Computed values

At the PBE0@PBE level, a CdSe2Zn(11-20) slab (P3m1) (4.2-Å-thick slab) shows a computed minimum direct band gap of 3.958 eV. When bulk CdSe2Zn (alloy, F-43m) is measured, the band gap is 2.1 eV (experimental value quoted from Adachi's 2009 compilation).
At the PBE level, SrCaBrCl3 (R3m) (remark: doubtful: the cell and its end members may not have kept one structure) shows a formation energy referenced to the R-3m phases of SrCaCl4 and SrCaBr4 of 12.77 meV atom⁻¹.